DFT results

At the LDA level, orthorhombic Ba4SeTe3 in Pmmm, No. 47 (under biaxial strain of -1.6% in the (001) plane) shows a volume per atom of 38.3 Å³ per atom.

According to PET-MAD-S 1.6 (machine-learned potential), VW2N3 in R32 has a volume per atom of 9.7 Å³ per atom.

According to MS0, rhombohedral thallium hexafluorophosphate (TlPF6) in R-3m, No. 166 has a volume per atom of 14.9 Å³ per atom. As measured, TlPF6 (Pa-3) has a volume of 15.64 Å³/atom (diffraction).

According to r2SCAN+SOC, tetragonal In2Al3As5 in I-4m2, No. 119 (under an applied pressure of 2 GPa) has a volume per atom of 24.3 Å³ per atom.

According to r2SCAN+rVV10, trigonal Sr3Ti2SnO9 in P-3m1, No. 164 has a volume per atom of 12.3 Å³ per atom.

At the PBEsol level, rhombohedral rhenium diboride (ReB2) in R-3m, No. 166 shows a volume per atom of 8.8 Å³ per atom. Experimentally, ReB2 (P63/mmc) has a volume of 9.08 Å³/atom (diffraction).

According to PET-OMat-S (machine-learned potential), VFeRhPt in Pmmm has a volume per atom of 13.5 Å³ per atom.

At the PET-OMat-S (machine-learned potential) level, Mg2PtRhCu4 in I4/mmm shows a volume per atom of 13.8 Å³ per atom.

At the PBEsol level, B2 MoAl shows a volume per atom of 14.9 Å³ per atom.

At the PBEsol level, tetragonal In2PN in P-4m2, No. 115 shows a volume per atom of 20.0 Å³ per atom.

According to r2SCAN+rVV10, Rh2Al3 in P-3m1 has a volume per atom of 15.2 Å³ per atom.

At the HSE06 level, monoclinic AcCuF6 in C2/m, No. 12 shows a volume per atom of 12.7 Å³ per atom.

At the rev-vdW-DF2 level, PtPd2Al in P4/mmm shows a volume per atom of 14.8 Å³ per atom.

At the LDA level, tetragonal SrPd2SiAs in I4mm, No. 107 shows a volume per atom of 18.2 Å³ per atom.

According to r2SCAN, CdAlSiN3 in P21 (-3% biaxial strain in the (100) plane) has a volume per atom of 10.9 Å³ per atom.

At the rVV10 level, SiBr2Cl in C2/m shows a volume per atom of 31.3 Å³ per atom.

According to SevenNet-l3i5+D3(BJ) (machine-learned potential), monoclinic thionyl chloride (SOCl2) in P21/m, No. 11 has a volume per atom of 24.4 Å³ per atom.

At the r2SCAN level, rhombohedral Ag3SbTe3 in R3c, No. 161 shows a volume per atom of 29.4 Å³ per atom.

At the HSE06 level, cubic Ir7Zn in Fm-3m, No. 225 shows a volume per atom of 13.9 Å³ per atom.

At the rVV10 level, dehydroxylated pyrophyllite (Al2Si4O11) in P-1 shows a volume per atom of 13.2 Å³ per atom. In experiments on it, the volume is 13.02 Å³/atom (diffraction).

According to r2SCAN, MgY3N in Pm-3m (-1.5% biaxial strain in the (001) plane) has a volume per atom of 22.8 Å³ per atom.

At the PBEsol level, rhombohedral LaFeO3 in R-3c (-2% uniaxial strain along [0001]) (remark: doubtful) shows a volume per atom of 11.1 Å³ per atom. In the lab, unstrained LaFeO3 (Pnma) shows a volume of 12.10 Å³/atom (50 K, diffraction).

At the LDA level, rhombohedral GaAl4P4Sb in R3m, No. 160 shows a volume per atom of 21.4 Å³ per atom.

At the r2SCAN level, tetragonal TiMoCu in P4/nmm, No. 129 (under biaxial strain of -1.5% in the (100) plane) shows a volume per atom of 14.2 Å³ per atom.

According to r2SCAN+rVV10, SnTiS2Se2 in P3m1 has a volume per atom of 23.0 Å³ per atom.

At the PET-OMat-S (machine-learned potential) level, hexagonal Mg5ZnO6 in P-6m2, No. 187 shows a volume per atom of 11.5 Å³ per atom.

At the vdW-DF3-opt1 level, trigonal Cs3NaMoWO8 in P3m1, No. 156 (under biaxial strain of +1% in the (0001) plane) shows a volume per atom of 20.1 Å³ per atom.

According to r2SCAN+SOC, YPtInAl4 in P4/mmm has a volume per atom of 19.1 Å³ per atom.

According to r2SCAN, trigonal CoPd2Al3 in P-3m1, No. 164 has a volume per atom of 13.3 Å³ per atom.

According to vdW-DF-cx, tetragonal Be2SeTe in I-42d, No. 122 has a volume per atom of 19.7 Å³ per atom.

At the vdW-DF2 level, tetragonal MgZnPb2As4 in I-4, No. 82 shows a volume per atom of 31.5 Å³ per atom.

According to HSE06, rhombohedral Ta2VMo2 in R-3m, No. 166 has a volume per atom of 15.9 Å³ per atom.